Simulation summary

With HSE06, we obtain for monoclinic Cu2SiS3 (+3% equibiaxial strain in (001), other strain components zero) a calculated VBM–CBM gap of 2.36 eV. As measured, unstrained Cu2SiS3 (Cc) has a band gap of 2.56 eV (powder).
With SCAN, we obtain for SnCs2Br4I2 in I4/mmm (in the unit cell of Cs2SnCl4I2) a calculated VBM–CBM gap of 0.82 eV. Measurements on SnCs2Br4I2 (alloy, Fm-3m) find an optical gap of 1.63 eV (film, UV-vis-NIR absorption edge).
With r2SCAN, we obtain for Nb2Cu2O7 in C2/m a calculated VBM–CBM gap of 0.76 eV.
With QSGW, we obtain for SnC in P6_3/mmc a calculated VBM–CBM gap of 0.38 eV.
Calculations on C24H56BiI9N4 in P-1 with HSE06 yield a calculated VBM–CBM gap of 2.89 eV. Measurements on it find an optical gap of 1.58 eV (absorption onset).
With evGW0@r2SCAN, we obtain for Al5InP5Sb in Cm a calculated VBM–CBM gap of 1.66 eV.
With HSE06, we obtain for Li2SrSnSe4 in I-42m a calculated VBM–CBM gap of 2.65 eV.
With HSE06, we obtain for Zr2Te in P63/mmc (on the lattice of Ti2Te) a calculated VBM–CBM gap of 0.00 eV.
Calculations on Rh2SrO6 in P-31m with HISS yield a calculated VBM–CBM gap of 0.00 eV.
With HSEsol, we obtain for ZnAuLaSb2 in P3m1 a calculated VBM–CBM gap of 0.15 eV.
With r2SCAN, we obtain for CuLa4O7 in C2/m (+1.6% axial strain along [100] at fixed cross-section) a calculated VBM–CBM gap of 0.00 eV.
Calculations on Al3In4P4As3 in R3m with HSE06 yield a calculated VBM–CBM gap of 1.57 eV.
Calculations on SnSrO2Br2 in P4mm with PBEsol yield a calculated VBM–CBM gap of 0.00 eV.
With LDA, we obtain for Zn4K2Cs2Sb3P in Cm (uniaxial strain ε = +1.6% along [001]) a calculated VBM–CBM gap of 0.00 eV.
With HSE06, we obtain for ordered Na0.8Li0.2I in R-3m (+2% equibiaxial strain in (11-20), other strain components zero) a calculated VBM–CBM gap of 4.56 eV.
With LAK, we obtain for CsCl-type InPd (+3% equibiaxial strain in (111), other strain components zero) a calculated VBM–CBM gap of 0.00 eV. When unstrained InPd (B2, Pm-3m) is measured, the band gap is 0 eV (a metal, no gap).